crystal, space group, system, theory, result, measured
Ag2Cu2O3, I41/amd, -, r2SCAN+rVV10, volume 13.0 Å³ per atom, volume = 13.22 Å³/atom (diffraction)
MnFe3O2(PO4)2, "P-1, #2", -, r2SCAN+U, bulk modulus 122 GPa, -
LuNi2O4, Fd-3m, -, DFT (r2SCAN), density 7.56 g/cm³; energy above competing phases 160 meV/atom; cohesive energy 5.53 eV/atom; states at Fermi level 0.53 per eV per atom, -
Fe2GaAl, "I4/mmm, #139", -, DFT (r2SCAN), gain of a spin spiral over the lowest collinear order 0.0 meV per magnetic atom; twist of the spin spiral 0 ° per nm; angle from collinear of the spiral's nearest spins that turn 0.00 °; share of a twist's cost that competing couplings take away 70 %, -
LiSi3BO8, "P-4, #81", -, DFT (r2SCAN), volume 11.2 Å³ per atom, -
GaHf3N5, "P21/m, #11", -, DFT (r2SCAN), density 9.87 g/cm³; energy above competing phases 33 meV/atom; cohesive energy 6.67 eV/atom, -
CrPoI, C2/m, -, hybrid DFT (HSE06), calculated least direct gap 1.30 eV, -
AlPO4, "R3c, #161", -, hybrid DFT (HSE06), calculated band gap 7.61 eV, AlPO4 (phase not stated): optical gap = 8.1 eV
NaInSnO4, "P21/c, #14", -, hybrid DFT (HSE06), magnetic moment 0.00 μB per atom, -
wurtzite MgTe, "P63mc, #186", "gap: G0W0, wavelength: 589, thickness: 500", r2SCAN+rVV10 with independent particles and G0W0's gap, spread of the onset of absorption between polarisations 0.01 eV; absorption coefficient at 589 nm 0.00 per μm; limiting solar efficiency of a film 500 nm thick 0.0 %; electronic permittivity by independent particles 4.71; Abbe number 17.8, -
MnInSi, "Pnma, #62", -, DFT (r2SCAN), volume 17.7 Å³ per atom, -
CdGa6GeAs8, "Imm2, #44", (100) surface, DFT (r2SCAN), surface energy 0.64 J/m², -
Cs4RbAu5, Cmcm, -, hybrid DFT (HSE06), calculated band gap 0.35 eV, -
CuGeC, "C2, #5", -, DFT (r2SCAN), volume 14.7 Å³ per atom, -
La2TiS5, "Pnma, #62", no spin, r2SCAN+rVV10, formation energy -2.15 eV per atom, -
Ruddlesden-Popper Sr3Fe2O6, I4/mmm, -, hybrid DFT (HSE06), volume 13.8 Å³ per atom, -